DFT results

Calculations on AlNbO4 (P-4m2) with LAK yield a volume of 10 Å³ per atom.
With PET-OMat-S (machine-learned potential), we obtain for tetragonal SrTiO3 a volume of 12 Å³ per atom. In the lab, it shows a volume of 11.84 Å³/atom (diffraction).
Calculations on Ba3ZrTi2O9 (Pmm2) (at p = 16 GPa) with DFT-PBE yield a volume of 13 Å³ per atom.
With DFT-PBEsol, we obtain for Pt3Al (P4/mbm) a volume of 15 Å³ per atom.
With r²SCAN+D3(BJ), we obtain for Mo3ReS8 (Pmm2) (under biaxial strain of -1% in the (010) plane) a volume of 18 Å³ per atom.
Calculations on FeNi2ZnAl2 (Pm) (uniaxial strain ε = -1% along [001]) with DFT-PBE yield a volume of 12 Å³ per atom.
With DFT-PBE, we obtain for PbSnO3 (P4mm) a volume of 14 Å³ per atom. In experiments on PbSnO3 (Fd-3m), the volume is 15.39 Å³/atom (diffraction).
With MACE-MPA-0 (machine-learned potential), we obtain for CuZn3O4 (Cm) a volume of 12 Å³ per atom.
Calculations on AlB3N3P (Cm) (under biaxial strain of +3% in the (001) plane) with GFN1-xTB (tight binding) yield a volume of 11 Å³ per atom.
Calculations on ordered In0.5Ga0.5Sb (P3m1) (uniaxial strain ε = -3% along [1-100]) with PET-OMAD-S (machine-learned potential) yield a volume of 31 Å³ per atom.
With EAM (force field), we obtain for FeCoNi2 (R3m) (at 1.5 GPa) a volume of 11 Å³ per atom.
Calculations on Ni3IrGe2Si2 (I4mm) (uniaxial strain ε = -2% along [110]) with CHGNet 0.3.0 (machine-learned potential) yield a volume of 13 Å³ per atom.
With DFT-PBEsol, we obtain for ordered Mg0.5Zn0.5Te (P3m1) a volume of 31 Å³ per atom.
Calculations on BaSrTi2O6 (Pm) (under biaxial strain of -1.6% in the (100) plane) with rigid-ion Morse (force field) (remark: doubtful) yield a volume of 12 Å³ per atom.
Calculations on L21 MnCo2Si with DFT-PBE yield a volume of 11 Å³ per atom. Experiment gives it a volume of 11.09 Å³/atom (diffraction).
Calculations on rock-salt NaF (Fm-3m) with DFT (LDA) yield a volume of 12 Å³ per atom. When it is measured, the volume is 12.49 Å³/atom (341 K, diffraction).